First-principles data

Within PBEsol, NiCuSe₂ (space group P3m1, No. 156) ((0001)-plane biaxial strain: +2%, cell clamped out of plane) is found to have a mean density of states in a window of roughly ±0.4 eV centred on E_F of 0.578 states/eV per atom, a ΔE vs. the undeformed cell of 8.896 meV per atom and an average in-plane stress (tensile positive) of 3.925 GPa.

Ru4IrCu3Al6 (space group Amm2) (+1% biaxial strain in the (001) plane) was studied in PBEsol, where its volume equals 13.2 Å³/atom.

In the lab, TaTe2 (C2/m) shows a volume of 26.32 Å³/atom (diffraction). Within r2SCAN+D3(BJ), TaTe2 (space group P63/mmc) is found to have a volume of 27.4 Å³/atom.

TaTi (space group P4/mmm, No. 123) was studied in PBE, where its volume equals 17.9 Å³/atom.